How well do first-principles methods describe Rb4Mo5O15(SeO3)2·2H2O (C2)?

Volume
- calculated, r2SCAN: 15.45 Å³/atom
- measured: 15.29 Å³/atom (293 K, diffraction)